Calculated properties

formula, space group, system, theory, remark, result
tetragonal TaVO₄, I4₁md, -, r2SCAN+U, -, max. atomic moment 1.54 Bohr magnetons; saturation magnetisation μ_0M_s 0.35 T; magnetic energy difference ΔE = E_other − EFM (lowest-energy other order) 6 meV per magnetic atom
monoclinic LaAl₃O₆, C2/c, -, r2SCAN meta-GGA, -, E_form -3.36 eV/atom
cubic LiAg₃, Pm3̄m, -, r2SCAN meta-GGA, -, E_form -0.11 eV/atom
orthorhombic Mn₂Pd₃, Cmmm, (100) surface plane, r2SCAN meta-GGA, -, specific surface energy 1.74 J m-2
Cu11Al9, P2/m, -, r2SCAN meta-GGA, -, compression modulus 129 GPa
orthorhombic Mg₂ZnSe₂S, Cmc2₁, -, "a hybrid's calculation of manganese's light (HSE06 ΔSCF on r2SCAN+U's structure, scaled to measurement)", -, emission energy Eem of Mn²⁺ 2.186 eV
rhombohedral Ba₂MnTiO₆, R3̄m, -, r2SCAN meta-GGA, -, shear modulus 79 GPa; Young modulus 201 GPa
wolframite-type ScNbO4, P2/c, (010) surface, r2SCAN+rVV10, -, semilocal EA 3.37 eV; semi-local DFT ionization potential (IP) 7.37 eV
Pr17Dy6SbO36, P1, -, r2SCAN meta-GGA, -, E_form -3.56 eV/atom
orthorhombic Ni₃Si₂, Cmcm, nitrogen at an interstitial site, r2SCAN meta-GGA, with the framework broken, E_bind (single N interstitial) -1.26 eV
trigonal NaRhSe₂, P3̄m1, -, HSE06 hybrid DFT, -, calculated VBM–CBM gap 1.58 eV
tetragonal Ra₈HfTi₇O₂₄, I4mm, -, r2SCAN meta-GGA, -, net spin moment 0.00 μB/atom
monoclinic Y₈MnTi₄Sn₃O₂₈, P2/m, -, r2SCANh, the magnetic order is undecided, max. atomic moment 2.63 Bohr magnetons; saturation magnetisation μ_0M_s 0.07 T
hexagonal CaAg₃In₂, P6/mmm, -, r2SCAN meta-GGA, -, surface energy of the most stable facet and termination 0.67 J m-2
Rh2In, Pnma, -, r2SCAN meta-GGA, -, shear modulus 67 GPa; Young modulus 180 GPa
rhombohedral NaNiAsO₄, R3̄, "neutral oxygen monovacancy, oxygen chemical potential at its upper limit", DFT (PBEsol), -, defect formation energy 2.23 eV